Simulation summary

| crystal | space group | case | theory | remark | result | experiment |
|---|---|---|---|---|---|---|
| NbRhPb | F-43m | - | r2SCAN | - | cell volume per atom 20.4 Å^3/atom | - |
| Fe6ZnSi | No. 123 | on the lattice of Fe6SnSi | PET-OMat-S (machine-learned potential) | without LO-TO splitting | ω_max(Γ) 303 cm⁻¹ | - |
| Mo6RuAl | Pm-3 | - | r2SCAN | - | cell volume per atom 15.2 Å^3/atom | - |
| CaZnOS | No. 186 | -1.5% uniaxial strain along [11-20] | PBEsol | - | frequency of the lowest Γ-point optical mode (negative values denote imaginary frequencies) 67.67 cm⁻¹; mean clamped-ion dielectric constant 4.936; orientationally averaged refractive index in the long-wavelength limit 2.222 | - |
| WVSi2 | No. 99 | - | r2SCAN | - | theoretical bandgap energy 0.00 eV | - |
| NaKPdC2 | No. 156 | - | LDA | - | elastic constant C33 349.3 GPa; elastic constant C44 6.54 GPa; Poisson's ratio (Hill) 0.332 | - |
| GaAlSb2 | R3m | -1.2% biaxial strain in the (0001) plane | CAM-B3LYP | - | theoretical bandgap energy 3.51 eV | - |
| Mo2TaNbC4 | No. 47 | - | HSE06 | - | cell volume per atom 10.6 Å^3/atom | - |
| GeCu2O4 | No. 15 | -1.2% uniaxial strain along [100] | MACE-MPA-0+D3(BJ) (machine-learned potential) | - | strain-induced change in total energy 0.960 meV per atom; applied uniaxial stress (σ > 0 for tension) -2.279 GPa | - |
| Ir2CuPt | No. 225 | - | PBEsol | without LO-TO splitting | ω_max(Γ) 197 cm⁻¹ | - |
| Pt2B | No. 58 | - | r²SCAN-L | - | formation energy -0.24 eV per atom | - |
| CuInSSe | No. 24 | -1.5% uniaxial strain along [001] | r2SCAN | - | frequency of the lowest Γ-point optical mode (negative values denote imaginary frequencies) 61.15 cm⁻¹ | - |
| HgPbO3 | No. 161 | - | TM | - | cell volume per atom 14.2 Å^3/atom | - |
| Hf3Ru2Ni | No. 123 | - | PBEsol | - | elastic constant C33 271.5 GPa; elastic constant C44 73.95 GPa; direction-averaged Drude plasma frequency 4.627 eV; intraband plasma frequency ωp (E ∥ ab) 4.435 eV; bare c-axis plasma frequency ωp,c 4.988 eV; ρ0λ averaged over transport directions 10.68 10⁻¹⁶ Ω m² | - |
| Al8P3As4Sb | No. 6 | - | PBEsol | - | cell volume per atom 22.6 Å^3/atom | - |
| Cs2BiF6 | No. 164 | - | HSE06 | - | B0 18 GPa | - |
| YAgSSe | P21 | - | r²SCAN+D3(BJ)-ATM | - | cell volume per atom 22.9 Å^3/atom | - |
| Al3BN2P2 | No. 115 | - | PET-OMAD-S (machine-learned potential) | - | elastic constant C44 105.3 GPa; Poisson's ratio (Hill) 0.286; hardness (Vickers, empirical estimate) 11.00 GPa; longitudinal sound speed in the polycrystalline material 9.087 km s⁻¹; polycrystalline transverse sound velocity 4.974 km s⁻¹; Debye characteristic temperature from elastic data 705.8 K | - |
| CoSnSi | No. 216 | - | LDA | - | density of electronic states g(E) within roughly 0.2 eV on either side of the Fermi level 0.461 states/eV per atom; average electron speed at the Fermi level 6.403 10⁵ m/s; Voigt–Reuss–Hill shear modulus 44.61 GPa; Hill-averaged Young's modulus 120.7 GPa; elastic constant C11 208.8 GPa; elastic constant C12 100.2 GPa | - |
| Mg2Y3Ag | No. 123 | on the lattice of Mg2Sc3Ag | PBEsol | - | ρ0 × λ (∥ c) 24.93 10⁻¹⁶ Ω m² | - |
| ScHfRuNi | No. 216 | - | HSE06 | - | theoretical bandgap energy 0.00 eV | - |
| rhombohedral BaTiO3 | R3m | at 15 GPa | vdW-DF2 | - | cell volume per atom 12.6 Å^3/atom | BaTiO3 (R3m) at ambient pressure: volume 12.83 Å³/atom (diffraction) |
| TaNbCo3Cu | No. 160 | -1.5% biaxial strain in the (0001) plane | HSE06 | - | theoretical bandgap energy 0.00 eV | - |
| RaAl2Br6 | No. 146 | - | r²SCAN+D3(BJ) | - | cell volume per atom 36.9 Å^3/atom | - |
| Zr3SnO | Pm-3m | - | BLYP | doubtful: it includes the strain energy of another functional's geometry | formation energy -1.12 eV per atom | - |
| Sb2S2Se | R-3m | -2.25% biaxial strain in the (0001) plane, other dimensions held | HSE06+D3 | - | theoretical minimum vertical band gap 0.924 eV; mean in-plane stress σ∥ (positive = tensile) -3.049 GPa | Sb2S2Se (alloy, Pnma): band gap 1.42 eV (film, optical transmission) |
| MnCo5P | No. 123 | - | MACE-MPA-0 (machine-learned potential) | - | cell volume per atom 11.2 Å^3/atom | - |
| CaZnAsI | No. 166 | - | rVV10 | - | frequency of the lowest Γ-point optical mode (negative values denote imaginary frequencies) 26.11 cm⁻¹ | - |
| Mg2NBr | No. 166 | - | RPA@r²SCAN | - | formation energy -1.23 eV per atom | - |
| MgGa2GeN4 | No. 121 | -1% uniaxial strain along [001] | HSE06 | - | frequency of the lowest Γ-point optical mode (negative values denote imaginary frequencies) 211.5 cm⁻¹ | - |
| Ca4La4IrRu | No. 139 | - | optB88-vdW | - | formation energy -0.22 eV per atom | - |
| V2IrC | No. 160 | - | PBEsol | - | cell volume per atom 11.2 Å^3/atom | - |